Computed values

At the r2SCAN+D4 level, W4S9 (R3m) shows a bulk modulus of 41 GPa.
At the r2SCAN+U level, beta′-molybdenum trioxide (P2_1/c) shows a bulk modulus of 35 GPa.
At the r²SCAN level, GaO3Sn (R-3) shows a bulk modulus of 180 GPa.
At the r2SCAN+U level, B2HfO6V (R-3) shows a bulk modulus of 161 GPa.
At the r²SCAN level, Al4CoFe3 (I4/mmm) shows a bulk modulus of 133 GPa.
At the r2SCAN+U level, FeLa2O6V (P2_1/c) shows a bulk modulus of 177 GPa.
At the r²SCAN level, C4CrTi3 (I4/mmm) shows a bulk modulus of 254 GPa.
As measured, AlPO4 (berlinite, P3121) has a bulk modulus of 36 GPa (single crystal, isothermal, pressure derivative assumed 4, static compression). According to r2SCAN+rVV10, AlPO4 (P-4n2) has a bulk modulus of 21 GPa.
At the r2SCAN+U level, Cr5O9 (C2/c) shows a bulk modulus of 221 GPa.
According to r²SCAN, AsMnTl (P4/nmm) has a bulk modulus of 25 GPa.
At the r2SCAN+U level, C14Ca5Fe4MgO40 (P-1) shows a bulk modulus of 38 GPa.
In experiments on CaCuO2 (P4/mmm), the bulk modulus is 96 GPa. At the r2SCAN+U level, CaCuO2 (P4/mmm) shows a bulk modulus of 136 GPa.
At the r²SCAN level, C6N12Na3PbTi2 (P-31m) shows a bulk modulus of 74 GPa.
According to r²SCAN, CrN9Ta17 (P1) has a bulk modulus of 288 GPa.
In the lab, ZnAl2Se4 (defect chalcopyrite, I-4) shows a bulk modulus of 43.7 GPa (second-order Birch-Murnaghan fit, high-pressure X-ray diffraction). At the r²SCAN level, zinc aluminum selenide (C2/m) shows a bulk modulus of 63 GPa.
At the r²SCAN level, MnGa (P21) shows a bulk modulus of 77 GPa.
At the r²SCAN level, Al2Si2Y (P-3m1) shows a bulk modulus of 83 GPa.
At the r²SCAN level, YAl2ThO5N (Pmc21) shows a bulk modulus of 209 GPa.
According to r2SCAN+rVV10, Ni2Co3V3B9N9Cl16 (P3m1) has a bulk modulus of 54 GPa.
According to r²SCAN, Fe17Mg6NO31Zn (P1) has a bulk modulus of 178 GPa.
According to r²SCAN, B2Ni2Zn (Cmmm) has a bulk modulus of 200 GPa.
According to r2SCAN+U, Fe2O9W2 (C2/c) has a bulk modulus of 76 GPa.
According to r²SCAN, CMgN2Si2 (Cc) has a bulk modulus of 202 GPa.
At the r2SCAN+U level, Bi3Mn3O11 (Pn-3) shows a bulk modulus of 167 GPa.